Calculated properties

We ran revPBE on LaBiS3 [P3m1] and found that its calculated band gap is 1.7 eV. When the point defect C_N (next to 2 In and 4 Sc) in ordered Sc0.5In0.5N [P4/mmm] (on 1 of 16 sublattice sites) is calculated with MACE-MPA-0 (machine-learned potential), the substitution energy is 2.5 eV. We ran WC on the CaMgGe (110) surface [F-43m] (slab thickness = 14.4 Å) (remark: doubtful: it includes the strain energy of another functional's geometry) and found that its E_surf is 0.9 J m⁻². When Li4ZnCdCl8 [F-43m] is calculated with SevenNet-l3i5 (machine-learned potential), the V/N is 22 Å³/atom. We ran PBE+D3(BJ) on a sheet of Janus SnSSe [P3m1] (layer count 3) and found that its energy of cleavage is 0.4 J m⁻². We ran DFT-PBEsol on the Ni3Fe (100) surface [I4/mmm] (slab thickness = 3.5 Å) and found that its mean distance to the closest neighbouring atom is 2.372 Å, its separation of the film's two opposite outermost atomic planes is 1.660 Å and its shortest interatomic distance d_min is 2.370 Å. When matlockite-type CaFCl is calculated with DFT-PBE, the a-axis lattice constant is 3.906 Å, the c lattice constant is 6.965 Å, the D_calc is 2.954 g/cm3, the mean distance to the closest neighbouring atom is 2.574 Å and the mean Ca–neighbor distance (4 nearest neighbors) is 2.370 Å. Experimentally, it has a = 3.9 Å (PbFCl type). When the layered perovskite Sr2VO4 (001) surface (slab thickness = 6.4 Å) is calculated with DFT-PBEsol, the magnetization M is 0.1 μB/atom. When CoAgSi2 [Pmc21] is calculated with DFT-PBEsol, the ΔE_f is -0.2 eV per atom. When the (100) surface of MnP-type PtGe [Pnma] (5.7 Å film) is calculated with DFT-PBE (remark: doubtful: it includes the strain energy of another functional's geometry), the E_surf is 1.2 J m⁻². When Li3As [Fm-3m] is calculated with PET-OMat-S (machine-learned potential), the V/N is 14 Å³/atom. When Li3As (P63/mmc) is measured, the volume is 16.27 Å³/atom (diffraction). We ran DFT-PBEsol on the point defect O_i^{0} in BaSrZrTiO6 [F-43m] (periodic cell with 30 atoms) and found that its net μ_spin per cell is 1.998 Bohr magnetons and its maximum atom-resolved spin moment is 1.003 Bohr magnetons. We ran PBE0 on a neutral O vacancy in antiperovskite Sr3PbO [Pm-3m] (40-atom cell) and found that its calculated largest energy gap near the Fermi level is 0.816 eV and its calculated gap between the highest occupied and lowest unoccupied levels is 0.816 eV. We ran DFT-PBEsol on the point defect Cd_Ga in ScCu2GaO4 [P-3m1] (on 1 of 4 sublattice sites) and found that its substitution energy is 2.6 eV. When ilmenite lithium niobate is calculated with DFT-PBE, the a-axis lattice constant is 5.244 Å and the c lattice constant is 14.44 Å. Measurements on it find a = 5.212, c = 14.356 Å (diffraction). When a sheet of HfPtS2Se2 [Pm] (1-layer slab) is calculated with HSE06@PBE, the calculated band gap is 1.2 eV.